Compound  Symmetry  System  Theory  Remark  Result  experimental value
W4S3Se5  P3m1, trigonal  -  HSE06@PBE  -  computed bandgap energy 1.13 eV  -
PdCu5Sn6  P-3m1, trigonal  -  PET-OMAD-S (machine-learned potential)  without LO-TO splitting  ω_max(Γ) 232 cm⁻¹  -
W3MoS8  Pmm2  -  PBE+D3(BJ)  -  distance from Mo to its farthest first-shell neighbor 2.407 Å  -
B20 MnSi  P213  -  DFT-PBEsol  -  E_form -0.55 eV atom⁻¹  formation enthalpy -58.8 kJ/mol (298 K)
TaNbIr2  P4/mmm, tetragonal  -  optB88-vdW  without LO-TO splitting  ω_max(Γ) 223 cm⁻¹  -
BaVO2S  Pmm2  spins alternating (010) planes  DFT-PBEsol  -  ρ 5.044 g/cc; mean nearest-neighbour distance 2.135 Å  -
HgTe  F-43m  -  PET-OMat-S (machine-learned potential)  -  mean atomic volume 37.1 A^3/atom  volume 33.70 Å³/atom (diffraction)
Hg2TeS  Imma, orthorhombic  -  DFT-PBE  -  mean atomic volume 45.2 A^3/atom  -
gallium selenide  -  2D slab, strained +2% along both in-plane axes  DFT (LDA)  -  computed bandgap energy 1.69 eV  -
Sr2SnZrO6  Pmm2  -  DFT-PBEsol  -  electron band mass 0.32 m0  -
Zr3N  R-3c  -0.75% biaxial strain in the (0001) plane  DFT-PBEsol  -  lowest optical phonon frequency at Γ (imaginary shown as negative) 107.6 cm⁻¹  -
B2 ScRh  Pm-3m, cubic  -  DFT-PBEsol  -  longitudinal wave velocity of the polycrystalline aggregate 5.509 km/s; polycrystalline transverse sound velocity 2.745 km/s; θ_D from the mean sound velocity 362.5 K  Debye temperature 409 K (CsCl type, calorimetric, extrapolated to 0 K)
CoAuNi2Si4  Pm, monoclinic  biaxial ε_∥ = -2%, (001) plane  DFT-PBEsol  -  distance from Au to its farthest first-shell neighbor 2.792 Å; ε_zz (z normal to the (001) plane) 2.240 %  -
Pb4SSeTe2  Pmm2, orthorhombic  biaxial ε_∥ = +0.8%, (001) plane  GFN1-xTB (tight binding)  -  energy difference ΔE with respect to the unstrained lattice 1.589 meV atom⁻¹; direction-averaged in-plane stress σ_ip (positive for tension) 1.162 GPa  -
Ba2SnZrO6  P4/mmm, tetragonal  -  SevenNet-l3i5 (machine-learned potential)  -  G_VRH 88.75 GPa; Young's modulus (Voigt–Reuss–Hill average) 221.7 GPa; c11 267.1 GPa; c12 98.63 GPa; c13 81.33 GPa; c33 268.1 GPa  -
Be2Ti  Fd-3m, cubic  at 9 gigapascals  DFT-PBEsol  -  magnetization M 0.34 μB per atom  -
Ba2Mn2Sb2O  P6_3/mmc, hexagonal  +2% (0001) biaxial strain, out-of-plane dimension fixed  DFT-PBEsol  -  magnetization M 1.38 μB per atom  -
gamma-germanium telluride  Pnma, orthorhombic  biaxial ε_∥ = +1%, (001) plane  r2SCAN+rVV10  -  mean atomic volume 27.3 A^3/atom  unstrained GeTe (Fm-3m): volume 26.81 Å³/atom (diffraction)
NbTiO4  P4/mmm, tetragonal  under uniaxial strain of -0.8% in the [001] direction  DFT (LDA)  -  magnetization M 0.15 μB per atom  -
La12Ni6Pb  Im-3, cubic  -  DFT-PBE  -  largest local magnetic moment (spin contribution) 0.000 μ_B  -
Sc2TaVO8  I-4, tetragonal  biaxial ε_∥ = -3%, (001) plane  MACE-MPA-0 (machine-learned potential)  -  mean atomic volume 10.8 A^3/atom  -
Mg2TiGeO6  R3, rhombohedral  -  PBE+U  -  directional harmonic mean hole mass ⟨1/m_h*⟩⁻¹ 1.540 m0  -
KZn2BO3Cl2  R32, rhombohedral  biaxial ε_∥ = -1.6%, (0001) plane  PET-OMat-S (machine-learned potential)  -  energy difference ΔE with respect to the unstrained lattice 3.198 meV atom⁻¹; direction-averaged in-plane stress σ_ip (positive for tension) -1.505 GPa  -
TiTaN2  P4/mmm  -  DFT-PBE  doubtful  mean magnitude of the group velocity on the Fermi surface 7.740 10⁵ m/s  -
GeZrO4  P-4m2, tetragonal  -  DFT-PBE  doubtful  average high-frequency dielectric constant 6.121; direction-averaged n(0) 2.474  -
In2GaAl3N6  Cm, monoclinic  biaxial ε_∥ = -1.5%, (001) plane  DFT-PBEsol  -  mean atomic volume 11.9 A^3/atom  -
L12 Pt3Zn  Pm-3m  -  BLYP  -  mean atomic volume 16.0 A^3/atom  volume 14.75 Å³/atom (diffraction)
PdHgPb4  I422, tetragonal  under uniaxial strain of -2% in the [001] direction  PET-OMat-S (machine-learned potential)  -  mean atomic volume 27.0 A^3/atom  -
Zr3V2Ge3  P6_3/mcm, hexagonal  -  DFT-PBE  -  cell length a 7.804 Å; lattice parameter c 5.265 Å  -
InAlAsN  Pmm2, orthorhombic  -  PBE+D3  doubtful: the k-mesh, or the interpolation on it, may be too coarse  density of electronic states g(E) within roughly 0.2 eV on either side of the Fermi level 0.272 states/eV per atom  -
Zr3WGe3Si5  P2  +2.25% shear strain between [010] and [100]  DFT-PBE  -  density of electronic states g(E) within roughly 0.4 eV on either side of the Fermi level 0.289 states/eV per atom; energy difference ΔE with respect to the unstrained lattice 2.465 meV atom⁻¹; τ 2.142 GPa  -
R8 Sn  R-3  at 2.5 GPa  DFT-PBE  -  mean atomic volume 29.8 A^3/atom  Sn (I41/amd) at ambient pressure: volume 27.06 Å³/atom (298 K, diffraction)